Calculated properties

GeTaCSn [Pmm2, no. 25], under an applied pressure of 5 GPa / DFT (PBE) / length of lattice vector a 3.228 Å / cell length b 3.711 Å / lattice constant c 6.360 Å / mass density 8.376 g/cm^3 / mean nearest-neighbor separation 2.232 Å / shortest center-to-vertex distance in the Ta coordination polyhedron 2.061 Å
ordered W0.5Mo0.5Te2 [Pmma, no. 51], +0.5% uniaxial strain parallel to [001] / rVV10 / length of lattice vector a 14.22 Å / cell length b 3.595 Å / lattice constant c 6.266 Å / mass density 8.193 g/cm^3 / mean nearest-neighbor separation 2.767 Å / shortest center-to-vertex distance in the Mo coordination polyhedron 2.765 Å
TiMoC [P3m1] / DFT (PBEsol) / length of lattice vector a 2.987 Å / lattice constant c 4.777 Å / mass density 7.008 g/cm^3 / mean nearest-neighbor separation 2.101 Å
Ni5AgSn2 [Amm2], at 5 GPa / DFT (PBEsol) / length of lattice vector a 4.264 Å / cell length b 5.392 Å / lattice constant c 9.017 Å / mass density 10.23 g/cm^3 / mean nearest-neighbor separation 2.547 Å
In4NAs3 [Cmmm, no. 65] / DFT (PBE) / length of lattice vector a 8.079 Å / cell length b 11.02 Å / lattice constant c 3.793 Å / mass density 6.866 g/cm^3 / mean nearest-neighbor separation 2.660 Å
W6CdSiSe6 [P-6, no. 174] / DFT (PBE) / length of lattice vector a 8.407 Å / lattice constant c 4.607 Å / mass density 10.11 g/cm^3 / mean nearest-neighbor separation 2.686 Å
HfZrSi2O8 [I-4m2, no. 119], -4.5% (110) biaxial strain / DFT (PBEsol) / length of lattice vector a 6.630 Å / lattice constant c 5.704 Å / mass density 6.042 g/cm^3 / mean nearest-neighbor separation 1.696 Å / shortest center-to-vertex distance in the O coordination polyhedron 1.610 Å / distance from O to its farthest first-shell neighbor 1.611 Å
Li3Al2 [R-3m, no. 166] / DFT (PBEsol) / length of lattice vector a 4.441 Å / lattice constant c 14.10 Å / mass density 1.546 g/cm^3 / mean nearest-neighbor separation 2.724 Å / shortest center-to-vertex distance in the Li coordination polyhedron 2.729 Å / distance from Li to its farthest first-shell neighbor 3.230 Å; vs experiment: a = 4.508, c = 14.259 Å
Pb6S5Se [C2/m, no. 12] / DFT (r2SCAN) / length of lattice vector a 18.52 Å / cell length b 4.249 Å / lattice constant c 8.500 Å / mass density 7.561 g/cm^3 / mean nearest-neighbor separation 2.976 Å / cell angle beta (conventional cell) 103.3 deg
TaWC2 [C2/m], -0.75% biaxial strain in the (001) plane / DFT (PBEsol) / length of lattice vector a 10.23 Å / cell length b 3.081 Å / lattice constant c 5.444 Å / mass density 15.30 g/cm^3 / mean nearest-neighbor separation 2.148 Å / shortest center-to-vertex distance in the W coordination polyhedron 2.136 Å
AlB3N4 [Imm2, no. 44], under an applied pressure of 2 GPa / PBE+D3(BJ) / length of lattice vector a 2.631 Å / cell length b 12.58 Å / lattice constant c 4.697 Å / mass density 2.466 g/cm^3 / mean nearest-neighbor separation 1.496 Å / shortest center-to-vertex distance in the Al coordination polyhedron 1.658 Å
In3GaAl2N6 [P3m1], +0.75% uniaxial strain along [1-100] / DFT (PBEsol) / length of lattice vector a 3.342 Å / lattice constant c 32.70 Å / mass density 5.827 g/cm^3 / mean nearest-neighbor separation 1.979 Å / shortest center-to-vertex distance in the Ga coordination polyhedron 1.925 Å / distance from Ga to its farthest first-shell neighbor 2.018 Å
BaRu2As2 [I4/mmm, no. 139], under an applied pressure of 20 GPa / DFT (PBEsol) / length of lattice vector a 4.075 Å / lattice constant c 10.41 Å / mass density 9.400 g/cm^3 / mean nearest-neighbor separation 2.534 Å / average distance from the Ru site to its 4 nearest neighbors 2.366 Å
WNb2C3 [P-3m1, no. 164], under an applied pressure of 2.5 GPa / DFT (PBE) / length of lattice vector a 3.137 Å / lattice constant c 7.676 Å / mass density 10.30 g/cm^3 / mean nearest-neighbor separation 2.207 Å / shortest center-to-vertex distance in the Nb coordination polyhedron 2.224 Å / distance from Nb to its farthest first-shell neighbor 2.239 Å
Ga2NAs [R3m, no. 160], +0.75% uniaxial strain parallel to [1-100] / DFT (PBE) / length of lattice vector a 3.653 Å / lattice constant c 18.26 Å / mass density 5.420 g/cm^3 / mean nearest-neighbor separation 2.117 Å / shortest center-to-vertex distance in the Ga coordination polyhedron 1.966 Å / distance from Ga to its farthest first-shell neighbor 2.185 Å
h-boron nitride, +1.5% (0001) biaxial strain / r²SCAN+rVV10 / length of lattice vector a 2.539 Å / lattice constant c 6.556 Å / mass density 2.252 g/cm^3 / mean nearest-neighbor separation 1.466 Å / shortest center-to-vertex distance in the N coordination polyhedron 1.466 Å / distance from N to its farthest first-shell neighbor 1.466 Å; vs experiment: unstrained BN (P63/mmc): a = 2.504, c = 6.66 Å; unstrained BN (hexagonal, P63/mmc): density 2.29 g/cm³
Pb4Sn3S5Se2 [R3m], -1% biaxial strain in the (0001) plane / DFT (PBE) / length of lattice vector a 4.200 Å / lattice constant c 73.48 Å / mass density 6.671 g/cm^3 / mean nearest-neighbor separation 2.967 Å / shortest center-to-vertex distance in the S coordination polyhedron 2.928 Å / distance from S to its farthest first-shell neighbor 3.003 Å
CdCoBr4, 2D sheet / DFT (PBE) / length of lattice vector a 3.902 Å / cell length b 6.860 Å / mean nearest-neighbor separation 2.651 Å / geometric thickness (center to center of the outermost atoms) 3.032 Å / shortest center-to-vertex distance in the Cd coordination polyhedron 2.790 Å / distance from Cd to its farthest first-shell neighbor 2.802 Å
YSc3O6 [R3, no. 146], +1.6% uniaxial strain parallel to [0001] / DFT (PBEsol) / length of lattice vector a 5.467 Å / lattice constant c 14.68 Å / mass density 4.193 g/cm^3 / mean nearest-neighbor separation 2.099 Å / shortest center-to-vertex distance in the Y coordination polyhedron 2.179 Å / distance from Y to its farthest first-shell neighbor 2.414 Å
Fe2Co3Ni3 [P-4m2, no. 115], -2% (001) biaxial strain / DFT (PBE) / length of lattice vector a 3.488 Å / lattice constant c 7.157 Å / mass density 8.859 g/cm^3 / mean nearest-neighbor separation 2.466 Å / shortest center-to-vertex distance in the Ni coordination polyhedron 2.466 Å / distance from Ni to its farthest first-shell neighbor 2.506 Å
carbon dioxide [Ima2, no. 46], +2% (010) biaxial strain / DFT (PBEsol) / length of lattice vector a 8.772 Å / cell length b 6.235 Å / lattice constant c 4.117 Å / mass density 2.596 g/cm^3 / mean nearest-neighbor separation 1.395 Å / shortest center-to-vertex distance in the C coordination polyhedron 1.383 Å; vs experiment: unstrained CO2 (solid, Pa-3): density 1.53 g/cm³
CoPtSi2 [Pmc21, no. 26] / DFT (PBEsol) / length of lattice vector a 3.369 Å / cell length b 5.891 Å / lattice constant c 5.264 Å / mass density 9.859 g/cm^3 / mean nearest-neighbor separation 2.291 Å / shortest center-to-vertex distance in the Co coordination polyhedron 2.258 Å
alpha-sodium disulfide [P-62m, no. 189], under an applied pressure of 1 GPa / DFT (PBE) / length of lattice vector a 7.583 Å / lattice constant c 5.322 Å / mass density 2.070 g/cm^3 / mean nearest-neighbor separation 2.507 Å / shortest center-to-vertex distance in the S coordination polyhedron 2.131 Å / distance from S to its farthest first-shell neighbor 2.151 Å; vs experiment: NaS (α, Na2O2 type, P-62m) at ambient pressure: a = 7.629, c = 5.394 Å (X-ray diffraction), density 2.01 g/cm³
NbP [I41md], -3% biaxial strain in the (110) plane / DFT (PBEsol) / length of lattice vector a 3.292 Å / lattice constant c 10.94 Å / mass density 6.942 g/cm^3 / mean nearest-neighbor separation 2.444 Å / shortest center-to-vertex distance in the Nb coordination polyhedron 2.444 Å / distance from Nb to its farthest first-shell neighbor 2.539 Å; vs experiment: unstrained NbP (non-centrosymmetric tetragonal, I41md): a = 3.335, c = 11.379 Å (300 K, powder XRD); unstrained NbP (tetragonal, I41md): density 6.54 g/cm³ (theoretical density)
ordered Sn0.0625Ge0.1875Si0.75 [R3m, no. 160], +1.5% (0001) biaxial strain / DFT (r2SCAN) / length of lattice vector a 3.980 Å / lattice constant c 76.59 Å / mass density 3.193 g/cm^3 / mean nearest-neighbor separation 2.388 Å / shortest center-to-vertex distance in the Ge coordination polyhedron 2.408 Å / distance from Ge to its farthest first-shell neighbor 2.428 Å
GaAlAsSb [Pm] / DFT (PBEsol) / length of lattice vector a 7.239 Å / cell length b 4.182 Å / lattice constant c 7.250 Å / mass density 4.706 g/cm^3 / mean nearest-neighbor separation 2.514 Å / cell angle beta (conventional cell) 109.4 deg
Nb3Mo3C4 [P4mm, no. 99], under an applied pressure of 7.5 GPa / DFT (r2SCAN) / length of lattice vector a 3.106 Å / lattice constant c 12.42 Å / mass density 8.515 g/cm^3 / mean nearest-neighbor separation 2.093 Å / shortest center-to-vertex distance in the C coordination polyhedron 2.039 Å / distance from C to its farthest first-shell neighbor 2.198 Å
K2CuAs [Cmcm, no. 63], under an applied pressure of 3 GPa / DFT (PBE) / length of lattice vector a 9.755 Å / cell length b 7.446 Å / lattice constant c 5.674 Å / mass density 3.492 g/cm^3 / mean nearest-neighbor separation 2.818 Å / shortest center-to-vertex distance in the Cu coordination polyhedron 2.335 Å
normal spinel magnesium gallate, under an applied pressure of 10 GPa / DFT (PBEsol) / length of lattice vector a 8.225 Å / mass density 5.438 g/cm^3 / mean nearest-neighbor separation 1.942 Å / average distance from the Ga site to its 6 nearest neighbors 1.974 Å; vs experiment: MgGa2O4 (spinel, Fd-3m) at ambient pressure: a = 8.28 Å (polycrystal), density 5.298 g/cm³ (X-ray density)
HfNb2CN2 [P3m1, no. 156], +3% (0001) biaxial strain / DFT (LDA) / length of lattice vector a 3.224 Å / lattice constant c 7.437 Å / mass density 10.03 g/cm^3 / mean nearest-neighbor separation 2.223 Å / shortest center-to-vertex distance in the C coordination polyhedron 2.235 Å / distance from C to its farthest first-shell neighbor 2.262 Å
Co2Ni2SbAs3 [Pmm2, no. 25], under an applied pressure of 20 GPa / DFT (PBEsol) / length of lattice vector a 3.519 Å / cell length b 4.814 Å / lattice constant c 6.122 Å / mass density 9.315 g/cm^3 / mean nearest-neighbor separation 2.321 Å / average distance from the Sb site to its 6 nearest neighbors 2.428 Å
BaFe2HfO6 [R3, no. 146], -2.4% (0001) biaxial strain / DFT (PBEsol) / length of lattice vector a 5.286 Å / lattice constant c 14.56 Å / mass density 7.402 g/cm^3 / mean nearest-neighbor separation 2.010 Å / shortest center-to-vertex distance in the Ba coordination polyhedron 2.574 Å / distance from Ba to its farthest first-shell neighbor 2.779 Å